Simulation summary

TiCu (P4/mmm), (110) surface plane, 7.4 Å film by PET-MAD-S 1.6 (machine-learned potential) => surface energy 1.92 J/m2
Ga2O3 (R-3) by MACE-MPA-0 (machine-learned potential) => volume 10.5 Å³/atom; vs lab value: Ga2O3 (C2/m): volume = 10.44 Å³/atom (273 K, diffraction)